First-principles data

At the r²SCANh level, perovskite strontium ferrate(IV) shows a max. atomic moment of 3.41 μB, a saturation magnetic polarisation Js of 0.83 T and an energy gain of the FM state over the most stable alternative spin configuration of 92 meV per magnetic atom. In experiments on it, the ordered moment is 2.96 μB (cubic perovskite, single crystal, for Fe, 2 K, single-crystal neutron diffraction) and the saturation moment per atom is 0.7 μB (in a saturating field, 4 K, pulsed-field magnetization along [111]).